DFT results

Cs2PdCl4 (P4/mmm) by DFT-PBE -> a-axis length 7.601 Å, cell length c 4.754 Å, mass density 3.108 g/cm^3, mean nearest-neighbour (NN) spacing 2.695 Å; vs experiment: a = 7.416, c = 4.679 Å (diffraction), density 3.39 g/cm³ (tetragonal)
Pb3SiGe4 (P3m1), -0.75% uniaxial deformation along [1-100] by DFT-PBEsol -> a-axis length 4.295 Å, cell length c 14.24 Å, mass density 6.828 g/cm^3, mean nearest-neighbour (NN) spacing 2.566 Å, minimum distance from Ge to its nearest neighbors 2.443 Å, distance from germanium to the furthest atom in its first coordination sphere 2.687 Å
BaSrZr2O6 (Imm2), under 4 GPa by DFT-r2SCAN -> a-axis length 5.843 Å, lattice parameter b 8.219 Å, cell length c 5.866 Å, mass density 5.934 g/cm^3, mean nearest-neighbour (NN) spacing 2.186 Å, minimum distance from Sr to its nearest neighbors 2.550 Å
PbGe5C2 (P3m1) by rev-vdW-DF2 -> a-axis length 3.537 Å, cell length c 27.92 Å, mass density 6.525 g/cm^3, mean nearest-neighbour (NN) spacing 2.205 Å, minimum distance from C to its nearest neighbors 1.979 Å, distance from carbon to the furthest atom in its first coordination sphere 2.230 Å
HfTiNb2N4 (P2/m), +2% uniaxial deformation along [010] by DFT-PBEsol -> a-axis length 5.306 Å, lattice parameter b 3.148 Å, cell length c 5.355 Å, mass density 9.239 g/cm^3, mean nearest-neighbour (NN) spacing 2.163 Å, minimum distance from Nb to its nearest neighbors 2.185 Å
MnP-type NiSi (Pnma), under 2.5 GPa by DFT-PBEsol -> a-axis length 5.093 Å, lattice parameter b 3.345 Å, cell length c 5.470 Å, mass density 6.185 g/cm^3, mean nearest-neighbour (NN) spacing 2.258 Å, minimum distance from Si to its nearest neighbors 2.258 Å; vs experiment: NiSi (B31 (MnP type), Pnma) at ambient pressure: density 5.86 g/cm³; NiSi (Pnma): a = 5.173, b = 3.338, c = 5.605 Å (diffraction, on the paper's own axes)
NiFe (Pm-3m), under 7.5 GPa by DFT-PBE -> a-axis length 2.821 Å, mass density 8.475 g/cm^3, mean nearest-neighbour (NN) spacing 2.443 Å, minimum distance from Ni to its nearest neighbors 2.443 Å, distance from nickel to the furthest atom in its first coordination sphere 2.443 Å, ΔV/V -3.846 %; vs experiment: NiFe (tetrataenite, P4/mmm) at ambient pressure: density 8.28 g/cm³
Ni (Fm-3m) by DFT-PBE -> a-axis length 3.517 Å, mass density 8.963 g/cm^3, mean nearest-neighbour (NN) spacing 2.487 Å; vs experiment: a = 3.52 Å, density 8.9 g/cm³ (fibre)
Hf2GeSiO8 (I-4), under 6 GPa by DFT-PBEsol -> a-axis length 4.748 Å, cell length c 10.30 Å, mass density 8.378 g/cm^3, mean nearest-neighbour (NN) spacing 1.777 Å, minimum distance from Hf to its nearest neighbors 2.079 Å, distance from hafnium to the furthest atom in its first coordination sphere 2.249 Å
Sn3PtS6Se2 (Cm) by r2SCAN+D3(BJ) -> a-axis length 24.16 Å, lattice parameter b 3.670 Å, cell length c 6.345 Å, mass density 5.500 g/cm^3, mean nearest-neighbour (NN) spacing 2.518 Å, lattice angle β of the conventional cell 104.7 °
hexagonal-diamond Ge (P63/mmc) by DFT-PBEsol -> a-axis length 3.999 Å, cell length c 6.593 Å, mass density 5.282 g/cm^3, mean nearest-neighbour (NN) spacing 2.453 Å, minimum distance from Ge to its nearest neighbors 2.453 Å, distance from germanium to the furthest atom in its first coordination sphere 2.467 Å; vs experiment: Ge (P63/mmc): a = 3.986, c = 6.577 Å (nanostructure, synchrotron X-ray diffraction); Ge (cubic, Fd-3m): density 5.33 g/cm³ (298 K)
IrRh (P4/mmm), (001) plane strained biaxially by -0.75% by DFT-PBE -> a-axis length 2.698 Å, cell length c 3.880 Å, mass density 17.34 g/cm^3, mean nearest-neighbour (NN) spacing 2.698 Å, minimum distance from Ir to its nearest neighbors 2.698 Å, distance from iridium to the furthest atom in its first coordination sphere 2.721 Å
Zr4CN2 (I4/mmm), +2% uniaxial strain along [110] by DFT-PBEsol -> a-axis length 4.598 Å, cell length c 9.255 Å, mass density 6.875 g/cm^3, mean nearest-neighbour (NN) spacing 2.259 Å, minimum distance from Zr to its nearest neighbors 2.205 Å, distance from zirconium to the furthest atom in its first coordination sphere 2.314 Å
Mg4Zn3O7 (R3m), (0001) plane strained biaxially by +0.5% by DFT-PBEsol -> a-axis length 3.015 Å, cell length c 51.12 Å, mass density 5.018 g/cm^3, mean nearest-neighbour (NN) spacing 2.117 Å, minimum distance from O to its nearest neighbors 2.103 Å, distance from oxygen to the furthest atom in its first coordination sphere 2.144 Å
PdAuSn8 (C222), under 4 GPa by DFT-PBE -> a-axis length 6.482 Å, lattice parameter b 11.56 Å, cell length c 6.425 Å, mass density 8.646 g/cm^3, mean nearest-neighbour (NN) spacing 2.801 Å, minimum distance from Au to its nearest neighbors 2.855 Å
orthorhombic GeS (Pnma) by rev-vdW-DF2 -> a-axis length 10.56 Å, lattice parameter b 3.685 Å, cell length c 4.277 Å, mass density 4.176 g/cm^3, mean nearest-neighbour (NN) spacing 2.460 Å, closest interatomic contact involving germanium 2.460 Å; vs experiment: a = 10.481, b = 3.646, c = 4.299 Å (diffraction, on the paper's own axes), density 4.2 g/cm³ (orthorhombic, B16 type)
GeSi5 (I-4m2) by DFT-PBE -> a-axis length 3.904 Å, cell length c 16.55 Å, mass density 2.805 g/cm^3, mean nearest-neighbour (NN) spacing 2.383 Å, minimum distance from Si to its nearest neighbors 2.375 Å, distance from silicon to the furthest atom in its first coordination sphere 2.416 Å
Si2SnGe (P31m), (0001) plane strained biaxially by -2% by DFT-PBEsol -> a-axis length 6.889 Å, cell length c 6.751 Å, mass density 4.444 g/cm^3, mean nearest-neighbour (NN) spacing 2.407 Å, minimum distance from Ge to its nearest neighbors 2.348 Å, distance from germanium to the furthest atom in its first coordination sphere 2.639 Å
Hf3Ru3BiAsP (P-6), at 2.5 GPa by DFT-PBEsol -> a-axis length 6.640 Å, cell length c 3.876 Å, mass density 12.94 g/cm^3, mean nearest-neighbour (NN) spacing 2.537 Å, minimum distance from P to its nearest neighbors 2.411 Å, distance from phosphorus to the furthest atom in its first coordination sphere 2.648 Å
Al4Sb3As (Amm2) by DFT-PBE -> a-axis length 4.322 Å, lattice parameter b 8.643 Å, cell length c 12.21 Å, mass density 3.991 g/cm^3, mean nearest-neighbour (NN) spacing 2.599 Å, minimum distance from Al to its nearest neighbors 2.536 Å
Pt3S2Se4 (C2/m), -2.4% biaxial strain in the (001) plane by PBE+D3(BJ) -> a-axis length 6.263 Å, lattice parameter b 10.85 Å, cell length c 5.030 Å, mass density 9.380 g/cm^3, mean nearest-neighbour (NN) spacing 2.439 Å, minimum distance from S to its nearest neighbors 2.391 Å
Pb3SnTe4 (P4/mmm), +1.2% biaxial strain in the (001) plane by DFT-PBE -> a-axis length 4.669 Å, cell length c 13.08 Å, mass density 7.283 g/cm^3, mean nearest-neighbour (NN) spacing 3.255 Å, minimum distance from Sn to its nearest neighbors 3.227 Å, distance from tin to the furthest atom in its first coordination sphere 3.302 Å
AuO2 (Fmmm), started as Fmmm (form 1) by r2SCAN+rVV10 -> a-axis length 3.030 Å, mass density 8.110 g/cm^3, mean nearest-neighbour (NN) spacing 1.958 Å, closest interatomic contact involving gold 1.958 Å
ThOs2Si2 (I4/mmm), +3% uniaxial strain along [001] by DFT-r2SCAN -> a-axis length 4.193 Å, cell length c 10.05 Å, mass density 12.57 g/cm^3, mean nearest-neighbour (NN) spacing 2.573 Å, minimum distance from Th to its nearest neighbors 3.253 Å, distance from thorium to the furthest atom in its first coordination sphere 3.687 Å; vs experiment: unstrained ThOs2Si2 (I4/mmm): a = 4.19 Å